First-principles data

Q: What does GGA-PBEsol give for Mg [Fm-3m]?
A: The average volume per atom is 22.7 Å^3/atom.
In experiments on Mg (P63/mmc), the volume is 23.24 Å³/atom (diffraction).

Q: What does GGA-PBE give for GaIn2PAs2 [I-4m2]?
A: The average volume per atom is 26.6 Å^3/atom.

Q: What does PET-OMat-S (machine-learned potential) give for SrScCu10 [P6/mmm]?
A: The average volume per atom is 15.0 Å^3/atom.

Task: estimate the DFT-LDA result for Ag3Cu3Sn2 [Pmm2] (-0.5% biaxial strain in the (001) plane).
Answer: average volume per atom 15.8 Å^3/atom

Q: What does SevenNet-l3i5+D3(BJ) (machine-learned potential) give for high quartz (SiO2) (-2.4% biaxial strain in the (11-20) plane)?
A: The average volume per atom is 13.5 Å^3/atom.
In the lab, unstrained SiO2 (P6222) shows a volume of 13.23 Å³/atom (diffraction).

Task: estimate the PET-MAD-S 1.6 (machine-learned potential) result for TaZr2N3 [I4/mmm].
Answer: average volume per atom 11.7 Å^3/atom

Task: estimate the MACE-MPA-0 (machine-learned potential) result for RbCaBr2I [Pmma].
Answer: average volume per atom 40.9 Å^3/atom

Task: estimate the PBE+D3(BJ) result for MoWS2Te2 [P-6m2].
Answer: average volume per atom 20.5 Å^3/atom